Calculations on LiYSe2 (P3m1) with PET-MAD-S 1.6 (machine-learned potential) yield an elastic constant C44 of 4.34 GPa and a Poisson's ratio (Hill average) of 0.332. With TM, we obtain for L10 MnPd (-1.5% [110] uniaxial strain) a volume of 14.3 Å³/atom. Measurements on unstrained MnPd (P4/mmm) find a volume of 14.84 Å³/atom (diffraction). Calculations on CdGaSbSe (R3m) with GGA-PBEsol (remark: without LO-TO splitting) yield a highest zone-center phonon of 221 cm-1. With r2SCAN+rVV10, we obtain for V2CO (P4/mmm) (remark: not the ground state; doubtful) a formation energy of -1.32 eV/atom. Calculations on InCrO2 (R-3m) (ε_biax = +0.5% in the (11-20) plane) with r²SCAN yield a lattice constant c of 19.59 Å, a density of 6.472 g/cm³, a mean distance to the nearest neighbour of 2.067 Å, a shortest distance from In to its first shell of neighbours of 2.263 Å, a longest distance from In to its first shell of neighbours of 2.263 Å and a strain normal to the (11-20) plane of -0.281 %. Calculations on CsCuC2 (P4/mmm) with rev-vdW-DF2 yield an electron effective mass of 0.45 m_e. With GGA-PBEsol, we obtain for Y2ScCu2AgO6 (C2) a mean electronic relative permittivity of 5.416 and a long-wavelength refractive index (mean over directions) of 2.327. Calculations on ordered Mg0.5Hg0.5S (Pmc21) with PET-OMat-S+D3(BJ) (machine-learned potential) yield an elastic Debye temperature of 203.7 K.